Simulation summary

When tetragonal LaBiO2Se (I4_1/amd) is calculated with DFT-HSE06, the computed least direct gap is 2.82 eV and the density is 7.89 g/cm³.

We ran HSE06+D3 on tetragonal ZnGa2SnAs4 (zinc gallium tin arsenide) (I-42m) and found that its computed least direct gap is 1.19 eV and its density is 5.57 g/cm³.

We ran DFT-r2SCAN on CaIr4Sn2Sb10 (P1) and found that its computed least direct gap is 0.22 eV.

When Cs2AgIn3Te6 (C2/c) is calculated with DFT-HSE06, the computed least direct gap is 1.87 eV.

When orthorhombic Be2Si3CN4 (Cmc2_1) is calculated with DFT-HSE06, the computed least direct gap is 5.20 eV, the density is 3.26 g/cm³ and the energy above competing phases is 37 meV/atom.

We ran DFT-HSE06 on cubic La3Cu3Bi2Sb2 (lanthanum copper bismuth antimonide) (I2_13) and found that its computed least direct gap is 0.59 eV.

When monoclinic ordered SiTe0.5S0.5 (P2_1) is calculated with DFT-HSE06, the computed least direct gap is 1.26 eV.

We ran DFT-HSE06 on tetragonal MgGa2SnAs4 (magnesium gallium tin arsenide) (I-4) and found that its computed least direct gap is 0.98 eV.

We ran r2SCAN+rVV10 on Zr3W3Sb4Te10 (R3m) and found that its computed least direct gap is 0.79 eV.

We ran DFT-HSE06 on tetragonal Cs2ZnAlAs2I (I-4m2) and found that its computed least direct gap is 1.01 eV.

When tetragonal In2SiSe (I-42d) is calculated with DFT-HSE06, the computed least direct gap is 1.00 eV, the density is 4.83 g/cm³ and the energy above competing phases is 93 meV/atom.

When cubic Os2HfSi (osmium hafnium silicide) (Fm-3m) is calculated with DFT-HSE06, the computed least direct gap is 1.12 eV.

We ran DFT-HSE06 on low quartz (SiO2) and found that its computed least direct gap is 8.08 eV. Measurements on SiO2 (P42/mnm) find an optical gap of 8.75 eV (single crystal, 290 K, optical absorption threshold).

When Zn2AuAlTe4 (Pmn21) is calculated with DFT-HSE06, the computed least direct gap is 1.81 eV.

When monoclinic Tl2In10SnGe2Te19 (C2) is calculated with DFT-HSE06, the computed least direct gap is 1.53 eV.

When Al4Rh2O9 (P-3c1) is calculated with DFT-HSE06, the computed least direct gap is 3.85 eV, the computed band gap with spin-orbit coupling is 3.83 eV, the density is 5.56 g/cm³ and the energy above competing phases is 58 meV/atom.

We ran DFT-r2SCAN on rhombohedral TiGeO3 (R-3) and found that its computed least direct gap is 1.75 eV.

When tetragonal MgSnN2 (magnesium tin nitride) (P-4m2) is calculated with DFT-HSE06, the computed least direct gap is 2.03 eV, the density is 5.15 g/cm³ and the energy above competing phases is 32 meV/atom. In the lab, MgSnN2 (alloy, Fm-3m) shows a band gap of 2.3 eV.

When orthorhombic ZnBeP2ON4 (Cmc2_1) is calculated with DFT-HSE06, the computed least direct gap is 4.23 eV.

We ran HSE06+D3 on rhombohedral In2Se3 (indium selenide) (R-3m) and found that its computed least direct gap is 0.94 eV, its density is 6.42 g/cm³ and its energy above competing phases is -21 meV/atom. When In2Se3 (R-3m) is measured, the smallest direct gap is 1.16 eV (β, in the basal plane, 300 K, E perpendicular to c, absorption). When In2Se3 (hexagonal) is measured, the density is 5.8 g/cm³ (298 K).

When monoclinic (NO2)B2F7 (C2/c) is calculated with DFT-HSE06, the computed least direct gap is 6.25 eV.

We ran DFT-HSE06 on Si7P8 (C2/m) and found that its computed least direct gap is 0.91 eV, its density is 2.15 g/cm³ and its energy above competing phases is 42 meV/atom.

We ran DFT-r2SCAN on HgIn2Te4 (R3) and found that its computed least direct gap is 1.19 eV. Experimentally, HgIn2Te4 (phase not stated) has a smallest direct gap of 0.94 eV.

When tetragonal CaPb4Te5 (calcium lead telluride) (I4/mmm) is calculated with DFT-HSE06, the computed least direct gap is 1.44 eV.